First-principles data

LiLuNiSn (space group F-43m), -1% biaxial strain in the (001) plane
functional: DFT-LDA
atomic volume: 15 A^3/atom

Cu<sub>5</sub>Si (space group P-62m), uniaxial strain ε = -1% along [11-20]
functional: r2SCAN meta-GGA
computed band-gap energy: 0.0 eV

h-MgO (space group P6<sub>3</sub>/mmc), under 4 GPa pressure
functional: HSE06 hybrid DFT
computed band-gap energy: 5.2 eV
lab value: MgO (rock-salt, Fm-3m) at ambient pressure: band gap 7.8 eV (approximate)

N (space group P6<sub>3</sub>/mmc), under 0.5 GPa pressure
functional: HSE06+D3
lattice constant a: 3.542 Å
density ρ: 1.180 g/cm³
mean nearest-neighbour distance: 1.102 Å
lab value: N2 (hexagonal, P63/mmc) at ambient pressure: density 0.987 g/cm³ (40 K, X-ray); N2 (β, P63/mmc) at ambient pressure: a = 4.03, c = 6.57 Å

ZnSiPSb (space group Cc)
functional: MACE-MPA-0 (machine-learned potential)
bulk modulus K: 68 GPa

KAg<sub>2</sub>SbSe<sub>4</sub> (space group I-42m), -1% isotropic strain within the (100) plane
functional: DFT-LDA
average DOS within approximately ±0.2 eV of the Fermi level: 0.027 states/eV per atom

barium gold nitride Ba₂AuN (space group R3m, No. 160)
functional: GW (G₀W₀@r2SCAN)
computed band-gap energy: 1.2 eV

AsOF (space group P21)
functional: HSE06+D3(BJ)
wavenumber of the lowest-lying optical phonon at the Brillouin zone centre (negative if imaginary): 65.55 cm⁻¹

Cu<sub>2</sub>CdGeSe<sub>3</sub>Te (space group Cm)
functional: r2SCAN meta-GGA
E<sub>form</sub>: -0.4 eV/atom

Cs₂Rb₂OIBr (space group I4mm)
functional: AM05
remark: doubtful
average high-frequency dielectric constant: 2.895
polarization-averaged long-wavelength refractive index: 1.701

HfWTi2C4 (space group Pmmm)
functional: r2SCAN meta-GGA
E<sub>form</sub>: -0.8 eV/atom

La<sub>3</sub>Y<sub>3</sub>MgIn<sub>2</sub>Al<sub>3</sub> (space group Imm2)
functional: vdW-DF3-opt1
average DOS within approximately ±0.4 eV of the Fermi level: 0.641 states/eV per atom

MgHf<sub>4</sub>Zn (space group P4/mmm)
functional: vdW-DF2
average DOS within approximately ±0.4 eV of the Fermi level: 0.829 states/eV per atom

Ti<sub>2</sub>GeAsTe<sub>2</sub> (space group P-4m2)
functional: DFT-LDA
wavenumber of the lowest-lying optical phonon at the Brillouin zone centre (negative if imaginary): 71.55 cm⁻¹

wurtzite-derived Mg<sub>2</sub>PN<sub>3</sub>, under biaxial strain of +2% in the (100) plane, other dimensions fixed
functional: DFT (PBEsol)
strain-induced change in total energy: 9.175 meV atom⁻¹
mean in-plane normal stress in the tension-positive convention: 6.538 GPa

MnFe<sub>2</sub>Hf<sub>3</sub>Sb<sub>6</sub> (space group P-31m)
functional: DFT (PBEsol)
average DOS within approximately ±0.4 eV of the Fermi level: 0.648 states/eV per atom
VRH shear modulus G: 66.67 GPa
Young's modulus E in the Hill approximation: 170.1 GPa
max. Γ phonon freq. (computed cell): 269.0 cm⁻¹
E<sub>mix</sub> (ref. MnHfSb<sub>2</sub> and FeHfSb<sub>2</sub>, both P-3m1): 13.92 meV atom⁻¹
Poisson's ratio from the Hill-averaged bulk and shear moduli: 0.275

cinnabar (HgS) (space group P3221)
functional: r2SCAN+D4
computed band-gap energy: 1.7 eV
lab value: band gap 2.1 eV (red HgS)

CdSiF<sub>6</sub> (space group Fm-3m)
functional: AM05
total (electronic + ionic) dielectric constant: 5

HfTe2 (space group P63mc), +2% biaxial strain in the (0001) plane, other dimensions held
functional: rev-vdW-DF2
computed band-gap energy: 0.0 eV

B3 BeTe, uniaxial strain ε = -1.5% along [110]
functional: PBEsol+D3(BJ)+SOC
atomic volume: 21 A^3/atom

VTi<sub>2</sub>SiC<sub>4</sub> (space group P3m1)
functional: r2SCAN meta-GGA
average DOS within approximately ±0.2 eV of the Fermi level: 0.412 states/eV per atom

ZrCu<sub>2</sub>Ni<sub>2</sub>Ga (space group Imm2), +1% isotropic strain within the (001) plane
functional: HSE06 hybrid DFT
atomic volume: 13 A^3/atom

CoPdAg<sub>2</sub>In (space group P3m1), +2.4% isotropic strain within the (0001) plane
functional: r2SCAN+rVV10
magnetic moment per atom: 0.4 μ_B/atom

TiNiCu (space group I4mm)
functional: DFT (PBEsol)
average DOS within approximately ±0.2 eV of the Fermi level: 0.473 states/eV per atom
average electron speed at the Fermi level: 3.534 10⁵ m/s
isotropically averaged Drude plasma energy: 3.872 eV
intraband plasma frequency ω<sub>p</sub> (E ∥ ab): 4.109 eV
free-carrier plasma energy in the c direction: 3.346 eV
⟨ρλ⟩ (orientational average): 13.36 10⁻¹⁶ Ω m²

BaFTe₂Y (space group P4/mmm, No. 123)
functional: PBEsol0
computed direct gap E<sub>g</sub>,dir: 2.106 eV

CaFe<sub>2</sub>Al<sub>3</sub> (space group P4/mmm), under +3.38% shear between [110] and [001]
functional: DFT (PBEsol)
remark: doubtful: it relaxed to a cell whose proportions differ from the given one's by over 8%; without LO-TO splitting
highest Γ-point phonon frequency: 345 cm⁻¹

In<sub>3</sub>Al<sub>3</sub>P<sub>2</sub>Sb<sub>4</sub> (space group P3m1), under 1.5 GPa pressure
functional: HSE06 hybrid DFT
computed band-gap energy: 0.2 eV

NaGaSe<sub>2</sub> (space group P-3m1)
functional: r2SCAN meta-GGA
orientationally averaged effective hole mass (harmonic average): 0.467 m_e

PbHfO<sub>3</sub> (space group Ima2)
functional: GW (G₀W₀@r2SCAN)
computed band-gap energy: 2.6 eV
lab value: PbHfO3 (perovskite, Pbam): band gap 3.4 eV (optical measurement)

CaP (space group C2/m)
functional: HSE06 hybrid DFT
computed band-gap energy: 0.0 eV

B<sub>2</sub>Al<sub>4</sub>P<sub>5</sub>As (space group P3m1)
functional: HSE06 hybrid DFT
computed direct gap E<sub>g</sub>,dir: 1.462 eV

HgBe<sub>3</sub>STe<sub>3</sub> (space group Amm2)
functional: DFT (PBEsol)
remark: without LO-TO splitting
highest Γ-point phonon frequency: 529 cm⁻¹